vdW-DF-cx run on Ti3MoS2Se6 in Pmm2 finished: electronic DOS in a window of about ±0.4 eV centered on the Fermi energy = 0.496 states/eV per atom
DFT-r2SCAN run on LaAu2ZnAl2 in P-3m1, on the lattice of LaAu2ZnGa2 finished: mean NN distance = 2.723 Å, average of the 10 shortest interatomic distances from the Al site = 2.919 Å
DFT-HSE06 run on AgCuZn2 in Pmmn (remark: doubtful: it relaxed to a cell whose proportions differ from the given one's by over 8%) finished: enthalpy of formation = -0.1 eV per atom
evGW@r2SCAN run on rutile GeO2, -0.8% [001] uniaxial strain finished: calculated E_g^dir = 4.962 eV; vs experimental value: unstrained GeO2 (rutile, P42/mnm): band gap 4.68 eV (10 K, optical absorption)
r2SCAN+rVV10 run on LiRbS in P4_2/mmc finished: calculated E_g^dir = 2.323 eV
DFT-r2SCAN run on InGa2Al3P6 in P-4m2, P = 1.5 GPa finished: unit-cell edge length a = 3.890 Å, c = 16.53 Å, mass per unit volume = 3.460 g/cm3, mean NN distance = 2.370 Å, min. Ga–1NN distance = 2.364 Å, maximum first-shell bond length around gallium = 2.365 Å
TASK run on Mg3Ta2O8 in R-3m (remark: doubtful) finished: hole effective mass (harmonic mean over directions) = 2.530 mₑ
LAK run on HfV2O in Cmmm finished: enthalpy of formation = -1.2 eV per atom
DFT-HSE06 run on TaV3Pt4 in I4/mmm finished: volume = 14 Å³/atom
DFT-HSE06 run on CaLa2Zn in P4/mmm, -1.6% (100) biaxial strain (remark: without LO-TO splitting) finished: highest optical phonon frequency at Γ = 147 1/cm
rVV10 run on HfSnS2Te2 in P3m1 finished: volume = 28 Å³/atom
rev-vdW-DF2 run on LaSI in R-3m finished: calculated E_g^dir = 2.933 eV
DFT-HSE06 run on Pb3S2Se in Immm finished: calculated bandgap = 0.9 eV
r2SCAN+SOC run on NaInSnF6 in P312 finished: enthalpy of formation = -2.6 eV per atom
r2SCAN+rVV10 run on BaGe2Br6 in C2/m, using the PbGe2Br6 cell parameters (remark: without LO-TO splitting) finished: highest optical phonon frequency at Γ = 185 1/cm
DFT-HSE06 run on Hg3Zn2Te5 in I-4m2, -2.4% uniaxial strain along [001] finished: calculated bandgap = 0.7 eV
DFT-PBEsol run on CaBi2HfO6 in R3 finished: calculated bandgap = 3.1 eV
DFT-PBEsol run on Ag2TiS3 in Cc finished: hole effective mass (harmonic mean over directions) = 0.908 mₑ, arithmetic mean of the Voigt and Reuss shear moduli = 9.04 GPa, polycrystalline Young's modulus (Hill) = 25.47 GPa, ω_max(Γ) of the simulation cell = 435.4 1/cm, ν_VRH = 0.409, longitudinal sound velocity v_l (polycrystalline) = 3.569 km/s
DFT-HSE06 run on MgGaP in P4/nmm finished: electronic DOS in a window of about ±0.2 eV centered on the Fermi energy = 0.289 states/eV per atom, elastic constant C11 = 83.36 GPa, elastic constant C12 = 92.52 GPa, elastic constant C13 = 20.74 GPa, elastic constant C33 = 119.0 GPa, elastic constant C44 = 35.94 GPa
DFT-HSE06 run on Ta2O5 in Pmmn, P = 10 GPa finished: maximum first-shell bond length around tantalum = 2.169 Å, volumetric change = -3.914 %
DFT (LDA) run on CaCu2P2 in P-3m1 finished: electronic DOS in a window of about ±0.2 eV centered on the Fermi energy = 0.670 states/eV per atom
DFT-PBEsol run on Zr3NiCu2Al3 in P-62m finished: enthalpy of formation = -0.5 eV per atom
DFT-PBEsol run on K2BaMo2O8 in R-3m finished: softest optical mode frequency at q = 0 (negative if unstable) = -38.47 1/cm, average high-frequency dielectric constant = 3.128, direction-averaged n(0) = 1.769, birefringence (n_e − n_o) = -0.063
DFT-PBEsol run on SrLaAu2P2 in P-3m1 finished: elastic constant C33 = 110.4 GPa, elastic constant C44 = 39.04 GPa, isotropically averaged Drude plasma energy = 2.464 eV, in-plane Drude plasma frequency = 2.862 eV, unscreened plasma frequency along c = 1.355 eV, orientation-averaged ρλ product = 30.66 10⁻¹⁶ Ω m²